Benchmark for SbSe6IF6 (P2/c)

Volume
- expt.: 23.41 Å³/atom (diffraction)
- calculated, r²SCAN+rVV10: 22.85 Å³/atom